DFT results

According to r²SCAN+D3(BJ), Bi₁₂S₂₃I (Cm) has a largest atomic spin magnetic moment of 0.509 μB. According to DFT-PBEsol, As substituting for Al (site 1 of 2) in D022 TiAl3 (I4/mmm) (1 in 27) has a near-Fermi-level density of states (DOS, window half-width ≈ 0.4 eV) of 0.385 states/eV per atom. According to DFT-r2SCAN, ordered Sc₃Al₀.₅Ga₀.₅O (Fmmm) has a formation enthalpy of -1.53 eV per atom. At the DFT-r2SCAN level, Sc2NO (C2/c) shows a minimum interatomic distance of 2.190 Å. According to optB88-vdW, substitutional Sc on the Zr site (site 2 of 2) in ZrMoN₂ (R3̄) (sublattice concentration 1/12) (remark: doubtful: it includes the strain energy of another functional's geometry) has a substitution energy E_sub of -0.24 eV. According to r²SCAN-L, substitutional Mn on the Rh site in IrRh₂Pt (P4/mmm) (sublattice concentration 1/16) (remark: doubtful: it includes the strain energy of another functional's geometry) has a substitution energy E_sub of -0.82 eV. According to DFT-HSE06, a neutral vacancy on the Zn sublattice in Pt₉Pd₂Zn (P4/mmm) (48-atom simulation cell) has a near-Fermi-level density of states (DOS, window half-width ≈ 0.4 eV) of 0.893 states/eV per atom. At the r²SCAN+D3(BJ) level, Ta₃W₃S₆SbTe₅ (P31m) (short dopant–dopant distance) shows a near-Fermi-level density of states (DOS, window half-width ≈ 0.4 eV) of 0.437 states/eV per atom. At the r²SCAN+rVV10 level, SrPb2O2Cl2 (C2/m) shows a calculated widest DOS gap near the Fermi level E_F of 2.755 eV and a calculated gap between the highest occupied and lowest unoccupied levels of 2.755 eV. According to DFT-HSE06, EuZn2Sn2 (P4/nmm) has a net spin moment of 1.39 μ_B/atom. At the DFT-PBEsol level, ordered V₂In₀.₅Ga₀.₅C(112̄0) (P6̄m2) (4.4 Å thick film) shows a surface formation energy of 2.57 J/m2. According to HSEsol, the (001) surface of Y3Ge2Si2 (C2/m) (13.4 Å film) has a near-Fermi-level density of states (DOS, window half-width ≈ 0.2 eV) of 0.334 states/eV per atom. At the DFT-PBEsol level, ordered GeS₀.₅Se₀.₂₅Te₀.₂₅ (R3m) shows a lowest zone-centre optic mode frequency (negative when imaginary) of 48.45 cm-1. According to DFT-PBEsol, AuCuNi₃Sn₂ (P1) has a near-Fermi-level density of states (DOS, window half-width ≈ 0.4 eV) of 0.668 states/eV per atom. According to DFT-HSE06, MnFe₂Co₃ (P4/mmm) has a calculated E_gap of 0.00 eV. At the vdW-DF3-opt2 level, MoOCl4 (I4) shows a volume of 22.6 Å^3/atom. At the DFT (LDA) level, Mg₃RhPd₂Ga₃ (P6̄2m) shows a near-Fermi-level density of states (DOS, window half-width ≈ 0.4 eV) of 0.410 states/eV per atom. At the DFT-HSE06 level, ordered GeSe₀.₅Te₀.₅ (R3m) shows a calculated E_gap of 0.53 eV. According to DFT-HSE06, W substituting for Sn in α-PbO2-type SnO2 (Pbcn) (1 in 8) (remark: doubtful: the moment doesn't fit the electron count, so bands are partly filled on this k-mesh) has a calculated widest DOS gap near the Fermi level E_F of 2.797 eV, a calculated gap between the highest occupied and lowest unoccupied levels of 0.000 eV, a total magnetic moment per cell of 1.75 μB and a largest atomic spin magnetic moment of 1.387 μB. In the lab, SnO2 (Pbcn) shows a band gap of 3.74 eV (film, optical transmission). According to DFT (LDA), UPdGa (P31m) has a near-Fermi-level density of states (DOS, window half-width ≈ 0.4 eV) of 1.990 states/eV per atom, a spin polarization near the Fermi level of 64.39 % and a largest atomic spin magnetic moment of 1.762 μB. According to DFT-PBEsol, LiO(112̄0) (P6̄m2) (4.7 Å thick film) has an ionization potential (IP) of 3.70 eV. According to DFT-HSE06, V₇W₂Mo₂(0 0 1) (C2/m) (5.7 Å thick film) has a calculated E_gap of 0.00 eV. At the DFT-HSE06 level, a (110) film of BeGeN2 (about 7 Å thick (on the ordered crystal's own axes), with Cd for the outermost Be) shows an ionization potential (IP) of 4.67 eV. At the LDA+SOC level, UReB₃ (P6₃/mmc) shows a near-Fermi-level density of states (DOS, window half-width ≈ 0.4 eV) of 0.677 states/eV per atom.